Simulation summary

Compound	Symmetry	System	Method	Remark	Result	observed
ordered Cd0.5Hg0.5Se	P3m1, no. 156	4:4 superlattice	PBEsol	doubtful	mean lattice thermal conductivity at 300 K 1.333 W/(m K); lattice thermal conductivity along the c axis at 300 K 1.215 W/(m K); mean lattice thermal conductivity at 300 K with a single isotope of each element 1.344 W/(m K)	-
BaZrS3 (barium zirconium trisulfide)	Pm-3m, no. 221	-	WC	-	volume 25 Å³ per atom	-
CaYTeSe	R3m	-	HSE06	-	calculated band gap 0.0 eV	-
In4NAs2Sb	R3m	-	HSE06	-	density of states within about 0.2 eV of the Fermi level 0.097 states/eV per atom	-
Al2Se4Te	I4/m, no. 87	-	LDA	-	volume 24 Å³ per atom	-
ordered Cs0.2K0.4Rb0.4F	C2/m, no. 12	-	r2SCAN	-	volume 22 Å³ per atom	-
Ta2GaC MAX phase	P63/mmc	-	r2SCAN	-	volume 14 Å³ per atom	-
Sr2SiO4	I4/mmm	-	rigid-ion Morse (force field)	-	elastic constant C44 51.52 GPa; Poisson's ratio (Hill average) 0.320; longitudinal speed of sound in a polycrystal 6.344 km/s; transverse speed of sound in a polycrystal 3.267 km/s; elastic Debye temperature 469.5 K	-
MgSnO3 (magnesium metastannate)	P21/m, no. 11	ε_[010] = -2.4%, uniaxial	BEEF-vdW	-	volume 14 Å³ per atom	-
Pd4S	P-421c	-1% uniaxial strain along [110]	PBEsol	-	calculated band gap 0.0 eV	-
CsGeHgRbSe4	I222, no. 23	-	r2SCAN	-	mean electronic relative permittivity 5.140; long-wavelength refractive index (mean over directions) 2.267	-
Ag2GeO6Te	R3, no. 146	-	PBEsol	-	lowest optical phonon at the zone centre (negative if imaginary) 73.47 cm⁻¹	-
AsGa3N3Sc	P3m1, no. 156	-	r2SCAN	-	energy of formation -0.7 eV per atom	-
Ti-Mo-Co compound Ti5MoCo4	P4/mmm, no. 123	-	EAM (force field)	-	lowest optical phonon at the zone centre (negative if imaginary) 75.64 cm⁻¹	-
Mg2CdO3	I4/mmm	-	HSE06	-	calculated band gap 2.7 eV	-
Hf-Co compound Hf2Co	P-3m1, no. 164	-	r2SCAN	doubtful; without LO-TO splitting	top optical phonon 179 cm⁻¹	-
CsK2P2RbZn	R3m, no. 160	-	r2SCAN	without LO-TO splitting	top optical phonon 419 cm⁻¹	-
ordered NaMgP0.5Sb0.5	P4mm, no. 99	-	PBEsol	-	volume 24 Å³ per atom	-
ScAlN2	C2/m	-	WC	-	calculated smallest direct gap 1.600 eV	-
V-Pd-Au compound VPd2Au	Fmmm, no. 69	-	PBEsol	-	net moment 0.0 μB per atom	-
Sc3O (scandium oxide)	P63/mcm, no. 193	-	HSE12	-	density of states within about 0.2 eV of the Fermi level 0.475 states/eV per atom	-
Sb2S3 (antimony(III) sulfide)	R-3m, no. 166	-	MACE-MPA-0+D3(BJ) (machine-learned potential)	-	volume 24 Å³ per atom	Sb2S3 (Pnma): volume = 24.38 Å³/atom (293 K, diffraction)
AsGa4In3P6	R3m, no. 160	biaxially strained by -1.5% in the (0001) plane	HSE06	-	lattice constant a 3.956 Å; lattice constant c 69.66 Å; density 4.664 g/cm³; mean distance to the nearest neighbour 2.406 Å; shortest distance from As to its first shell of neighbours 2.438 Å; longest distance from As to its first shell of neighbours 2.628 Å	-
S5SeSn3	R3, no. 146	ε_[11-20] = -2.25%, uniaxial	PET-OMAD-S+D3(BJ) (machine-learned potential)	without LO-TO splitting	top optical phonon 332 cm⁻¹	-
PdSeO4 (palladium(II) selenate)	C2/c, no. 15	-	PBEsol	-	density 4.366 g/cm³; mean distance to the nearest neighbour 1.742 Å; lattice constant a 7.814 Å; lattice constant b 6.410 Å; lattice constant c 7.665 Å; β of the conventional cell 98.81 °	a = 8.171, b = 5.286, c = 8.115 Å (single crystal, single-crystal X-ray diffraction, on the paper's own axes)
CaCo2GeP	I4mm, no. 107	-	OFR2	-	density of states within about 0.2 eV of the Fermi level 0.664 states/eV per atom	-
LaMnBiO6	P312	-	r2SCAN	not the ground state	lowest optical phonon at the zone centre (negative if imaginary) 109.0 cm⁻¹	-
Ag-Cu-Sn compound Ag2CuSn	P4/mmm, no. 123	constrained to the Pd2CuSn lattice	PBEsol	-	resistivity times mean free path, ρλ (in the basal plane) 8.941 10⁻¹⁶ Ω m²; resistivity times mean free path, ρλ (along c) 8.596 10⁻¹⁶ Ω m²	-
Cd-Ti-Ru-Ir compound CdTiRuIr	Imm2, no. 44	-	r2SCAN	-	density of states within about 0.4 eV of the Fermi level 0.800 states/eV per atom; highest zone-centre vibration of the computed cell 226.7 cm⁻¹	-
Pb3Hg2ZnS6 (lead mercury zinc sulfide)	P3m1, no. 156	-	PBEsol	-	volume 28 Å³ per atom	-
Sr-Au-Ag-Zn compound SrAu2AgZn2	P-3m1, no. 164	-	PBEsol	-	resistivity at 300 K 11 μΩ cm	-
Sc2ZnSnO6	R3	+2% uniaxial strain along [0001], other dimensions held	PBEsol	-	static permittivity 20	-